First-principles data

formula  space group  system  functional  remark  calculated VBM–CBM gap [eV]  experiment
Sn2GeSi  #156  -0.75% isotropic strain within the (0001) plane  LAK  doubtful: the gap is so narrow that the bands may be crossed or inverted  0.1  -
MnKF3  #123  in the KFeF3 lattice  HSEsol  -  3.6  -
NbScPSe2  #160  -  optB88-vdW  -  0.0  -
AlIn2N3  #36  (100)-plane biaxial strain: +2.25%, cell clamped out of plane  HSE06@PBE  -  1.4  -
K2NaScF6  P4/mmm  P4/mmm order with 33% unlike pairs  PBE0  -  6.9  -
GaAlB2N4  #38  -  GW (G0W0 from PBEsol)  -  4.4  -
Li4TaBiNb2O12  R3  +1.5% uniaxial strain along [0001]  PBE0@PBE  -  4.2  -
Rb6BiAs  P4/mmm  -  LDA  -  0.2  -
Pb3SnS2Se2  -  freestanding sheet  PBEsol  -  1.3  -
CuLuNBr  #156  -  HSE06+D3(BJ)  -  3.2  -
La5AlO9  P3m1  -  r2SCAN  -  3.0  -
MgSiN2  #156  -  GW (G0W0 from PBE)  -  2.8  MgSiN2 (wurtzite-type superstructure, orthorhombic, Pna21): band gap = 5.6 eV (powder, X-ray absorption and emission spectroscopy)
tetragonal PbTiO3  P4mm  -  HSEsol  -  2.8  -
defect chalcopyrite Ga2CdSe4  #82  +1.5% isotropic strain within the (001) plane  r2SCAN  -  1.9  unstrained Ga2CdSe4 (I-4): band gap = 2.43 eV (single crystal, photoelectric measurements)
Mg5ZnP2BiAs  #38  -  r2SCAN+D3(BJ)  -  0.3  -
ScInN2  R-3m  -  HSE06+D3(BJ)  -  3.0  -
SiGe  Iba2  +3.6% biaxial strain in the (001) plane, other dimensions held  GFN1-xTB (tight binding)  -  0.0  Si0.5Ge0.5 (alloy, amorphous): optical gap = 1.43 eV (film, hydrogenated a-Si,Ge:H, about 50 at.% Ge, magnetron sputtered, Tauc plot)
Au3Co3O8  #155  -  PBE  -  0.0  -
Hf2SrBaO6  #123  +1.6% isotropic strain within the (001) plane  PBEsol  -  3.4  -
NaMo6Se8  R-3  +3% biaxial strain in the (10-10) plane  PBEsol  -  0.0  -
La2CdS4  I-42d  -  PBE  -  1.8  La2CdS4 (Th3P4 type, I-43d): band gap = 2.6 eV
ZnPbSe2  #187  -  PBEsol  -  0.2  -
cubic SrSnO3  Pm-3m  -  r2SCAN  -  2.1  SrSnO3 (Pnma): band gap = 4.0 eV (approximate value)
GeBi2Sb2Te7  #156  (0001)-plane biaxial strain: -2.4%, cell clamped out of plane  optB88-vdW  -  0.4  -
InTlClBr  #99  -  PBE0  -  3.0  -
NaHZr2O5  #8  -  HSEsol  -  4.3  -
SnSi2Ge3  #119  -3% isotropic strain within the (001) plane  PBE0  doubtful: the step to a band edge, which was taken from another method's bands, may not hold here  1.3  -
Sb2AlP3  #156  -  r2SCAN+rVV10  -  0.0  -
Ga2TeSe  -  freestanding sheet  HSE06  -  2.0  -
FeTa4Te4Se4  #216  -  PBEsol  not the ground state  0.0  -
rhombohedral GeSe  R3m  -  HSE06@PBE  doubtful: the step to a band edge, which was taken from another method's bands, may not hold here  0.3  GeSe (Pnma): band gap = 1.2 eV (optical)
InAgI2  -  freestanding sheet, uniaxially strained by -1.6% along a shortest lattice vector  HSE06@PBE  -  2.7  -